First-principles data

manganese bromide [P2/m] by r2SCAN+rVV10 => cell volume per atom 25.8 Å³ per atom
CaSnN2 [R-3m] by r2SCANh => calculated Eg^dir 2.92 eV, calculated band-gap energy (incl. SOC) 2.89 eV, density 5.99 g/cc, decomposition energy (negative if stable) -82 meV per atom [observed: band gap = 2.3 eV (UV-vis diffuse reflectance)]
Rh3Bi2Se2 [C2/m] by DFT-r2SCAN => density 9.90 g/cc, decomposition energy (negative if stable) 41 meV per atom, cohesive energy Ec 4.07 eV/atom, density of states at the Fermi level 0.40 per eV per atom
divanadium phosphide [P-62m] by DFT-r2SCAN => bulk modulus K 221 GPa
Cm3NiPd2 [Pnma] by DFT-r2SCAN => largest local moment 6.85 μB, volume magnetization μ0M 0.00 T, magnitude of the spin polarization at the Fermi level 0.0 %, min(E_non-FM) − EFM -21 meV per magnetic atom
Cs4SnSeCl4 [C2/m] by r2SCAN+rVV10 => magnetic moment 0.00 μ_B/atom
rubidium auride [Pm-3m] by DD-r2SCANH with spin-orbit coupling => calculated band-gap energy 0.85 eV
K5TlO4 [Pmmn] by DFT-r2SCAN => cell volume per atom 21.6 Å³ per atom
TiCoBe2Ge [I4/mmm] by DFT-r2SCAN => magnetic moment 0.00 μ_B/atom
potassium hexafluoroplumbate [P-3m1] by DFT-r2SCAN => E_f -2.62 eV/atom
UOs2Be2 [I4/mmm] by DFT-r2SCAN => density 14.52 g/cc, cohesive energy Ec 6.01 eV/atom, density of states at the Fermi level 0.798 per eV per atom
MnFeBO4 [Pnma] by DFT-r2SCAN => density 4.59 g/cc, decomposition energy (negative if stable) 27 meV per atom, cohesive energy Ec 5.72 eV/atom, density of states at the Fermi level 0.10 per eV per atom
Cs2CoF6 [Fm-3m] by r2SCAN+U => cell volume per atom 19.6 Å³ per atom [observed: volume = 19.68 Å³/atom (diffraction)]
BeF2 [I-42d] by DFT-HSE06 => cell volume per atom 13.4 Å³ per atom [observed: BeF2 (P6222): volume = 12.43 Å³/atom (diffraction)]
NaTl2AlF6 [Fm-3m] by DFT-HSE06 => calculated Eg^dir 5.68 eV, calculated band-gap energy (incl. SOC) 5.46 eV, density 6.38 g/cc, decomposition energy (negative if stable) -15 meV per atom
Bi2IBr [C2/m] by HSEsol => calculated band-gap energy 1.00 eV [observed: BiBr0.5I0.5 (alloy, C2/m): band gap = 0.1 eV (77 K, laser ARPES on cleaved)]
CsNiPd4As3 [Cmcm] by DFT-r2SCAN => calculated band-gap energy 0.00 eV
Rb2FeO3 [Ama2] by r2SCAN+U => E_f -1.53 eV/atom
(N2S3)(AsF6)2 [P1] by r2SCAN+D4 => cell volume per atom 16.2 Å³ per atom
Ti2O [Pbcn] by DFT-r2SCAN => density 5.13 g/cc, decomposition energy (negative if stable) -34 meV per atom, cohesive energy Ec 6.06 eV/atom, density of states at the Fermi level 0.33 per eV per atom [observed: Ti2O (hexagonal, P-3m1): density = 5 g/cm³ (X-ray density)]
BaSbF5 [P4/nmm] by DFT-PBE => cell volume per atom 18.1 Å³ per atom [observed: BaSbF5 (Pbcm): volume = 17.44 Å³/atom (diffraction)]
KBeBi [P63/mmc] by r2SCAN+rVV10 => E_f -0.18 eV/atom
V3Cr2IrSi2 [Pmm2] by DFT-r2SCAN => calculated band-gap energy 0.00 eV
CoRuO4 [I41md] by r2SCAN+U => density 6.47 g/cc, density of states at the Fermi level 0.359 per eV per atom